Simulation summary

In3AlN4 in R3m, -1% biaxial strain in the (10-10) plane by GFN1-xTB (tight binding) => strain-induced change in total energy 1.335 meV atom⁻¹, mean in-plane stress (negative in compression) -1.337 GPa
Mg2PBr, 2D slab by HSE06 hybrid DFT (remark: doubtful) => E_vac − E_CBM 3.32 eV
TiNiSi in P-62m by DFT (PBEsol) => average volume per atom 12.9 Å3/atom [measured: TiNiSi (Pnma): volume 13.19 Å³/atom (diffraction)]
Pt3Ni2Ge2Si3 in Cmmm, at 16 GPa by DFT-LDA => density of states within about 0.2 eV of the Fermi energy 0.426 states/eV per atom
CsRb3H2Br2 in I4/mmm by DFT (PBE) => elastic stiffness coefficient c13 4.13 GPa, elastic stiffness coefficient c33 24.95 GPa, elastic stiffness coefficient c44 4.49 GPa, isotropic Poisson ratio (VRH) 0.259, longitudinal wave velocity of the polycrystalline aggregate 2.626 km s⁻¹, polycrystalline transverse sound velocity 1.498 km s⁻¹
LaIn2N3 in P-3m1, P3m1 order with 33% unlike pairs by PBE+D4 (remark: doubtful: it includes the strain energy of another functional's geometry) => energy relative to the P-3m1 ordering with 33% unlike pairs 3.288 meV atom⁻¹
InGaTeSe in P2/m by DFT (PBE) => average volume per atom 26.5 Å3/atom
CuAl2-type CrSb2 in I4/mcm, spins ferromagnetic by WC => density of states within about 0.4 eV of the Fermi energy 0.700 states/eV per atom, spin polarization near E_F 23.59 %, maximum local spin moment 2.219 Bohr magnetons [measured: CrSb2 (phase not stated): ordered moment 1.94 μB (for Cr, 4 K, neutron diffraction)]
hcp tantalum by DFT (PBEsol) => density of states within about 0.2 eV of the Fermi energy 1.287 states/eV per atom
Fe-Pt-Ni compound FePtNi2 in Pmma, +1.2% uniaxial strain along [100] by RPBE => net magnetization 1.21 μ_B/atom
1T-hafnium diselenide in P-3m1 by optB88-vdW (remark: without LO-TO splitting) => ω_max(Γ) 209 1/cm
BaMn2As2O10 in Fddd by r2SCAN meta-GGA => maximum local spin moment 3.370 Bohr magnetons